Crystal & Space group & Case & Theory & Remark & Result & measured \\
\hline
tetragonal GaBAs$_2$ & P$\bar{4}$m2 & [110] axis strained uniaxially by -3.6% & SCAN & - & strain energy 9.403 meV/atom; applied uniaxial stress (σ > 0 for tension) -4.545 GPa & - \\
MgAgSb & F-43m & - & DFT (LDA) & without LO-TO splitting & highest Γ-point phonon frequency 185 1/cm & - \\
rock-salt CaS & Fm-3m & at 3 GPa & DFT-PBEsol & - & atomic volume 21.4 Å³ per atom & CaS (Fm-3m) at ambient pressure: volume 23.03 Å³/atom (diffraction) \\
tetragonal GePbC$_2$ & P$\bar{4}$m2 & - & PET-MAD-S 1.6+D3(BJ) (machine-learned potential) & - & bulk modulus 131 GPa & - \\
monteponite (CdO) & - & - & DFT-PBEsol & - & bulk modulus 146 GPa & bulk modulus 147 GPa (powder, high-pressure X-ray diffraction) \\
half-Heusler HfPtGe & F$\bar{4}$3m & +1% biaxial strain parallel to (110) & DFT-PBEsol & - & volumetric mass density 12.83 g/cm3; mean nearest-neighbour (NN) spacing 2.646 Å; shortest Hf–neighbor distance in the first coordination shell 2.650 Å; longest Hf–X distance (X = first-shell neighbor) 2.664 Å; out-of-plane strain ε$_⊥$ for the (110) orientation -0.875 % & - \\
zinc-blende CdTe & F-43m & -2.4% biaxial strain in the (001) plane & PBE0 & - & calculated E$_{gap}$ 2.12 eV & unstrained CdTe (F-43m): band gap 1.5 eV (bulk) \\
L12 Zr$_3$Al & - & - & DFT (LDA) & - & D(E) averaged from about 0.2 eV below to about 0.2 eV above E$_F$ 0.693 states/eV per atom; average Fermi velocity 3.609 10⁵ m/s & - \\
rhombohedral InAl$_3$As$_4$ (indium aluminum arsenide) & R3m & - & DFT-PBEsol & - & bulk modulus 67 GPa & - \\
In & I4/mmm & - & DFT-PBE & - & D(E) averaged from about 0.2 eV below to about 0.2 eV above E$_F$ 0.470 states/eV per atom; average Fermi velocity 14.33 10⁵ m/s; isotropically averaged Drude plasma energy 10.05 eV; in-plane Drude plasma frequency 10.13 eV; ω$_p$ ∥ c 9.867 eV; product of resistivity and electron mean free path, averaged over directions 7.503 10⁻¹⁶ Ω m² & plasma energy 10.9 eV (unrestricted Drude plus two-Lorentz fit) \\
rhombohedral LaAlO$_3$ & - & - & MACE-MPA-0 (machine-learned potential) & - & atomic volume 11.2 Å³ per atom & volume 11.05 Å³/atom (diffraction) \\
rock-salt LiF & - & - & DFT-PBEsol & - & atomic volume 8.0 Å³ per atom & volume 8.17 Å³/atom (diffraction) \\